Calculations on LaSrTe2 in P-3m1 (wavelength: 633, thickness: 10) with r²SCAN yield a contrast of the reflectance between polarisations at 633 nm of 10 points.

With r²SCAN, we obtain for Co6Mn5Ge in P-3m1 a formation energy of -0.17 eV per atom.

With r²SCAN, we obtain for Ca2Si2AsP3 in C2 a volume of 22.3 Å³ per atom.

Calculations on NiFe3P2 in P-62m with r²SCAN yield a formation energy of -0.38 eV per atom.

Calculations on V2Hf3Ge3 in P63/mcm with r2SCAN with spin-orbit coupling in second variation yield an orbital moment of the most magnetic atom in r2SCAN of -0.038 μB.

Calculations on barium polonide in Fm-3m with r²SCAN yield a volume of 46.7 Å³ per atom.

With r²SCAN, we obtain for RhZnF6 in R-3 a shear modulus of 26 GPa and a Young's modulus of 63 GPa.

Calculations on HfZrSeS5 in Pm with r2SCAN+rVV10 yield a mass that the first step takes up as O2 of 1.6 %.

With r²SCAN, we obtain for the (100) surface of Ba6ZrO8 in Fm-3m a surface energy of 0.46 J/m².

With r²SCAN, we obtain for ErTiP in P4/nmm a bulk modulus of 115 GPa.

With HSE, we obtain for double perovskite strontium copper tellurate a largest atomic moment of 0.77 μB, a magnetisation of 0.00 T and a lead of parallel spins over the best other order of -5 meV per magnetic atom. Measurements on it find an ordered moment of 0.69 μB (for Cu, at 1.5 K, by neutron diffraction).

Calculations on OsNdBr in P-3m1 with vdW-DF-cx (remark: 4f levels left out) yield a theoretical band gap of 0.00 eV.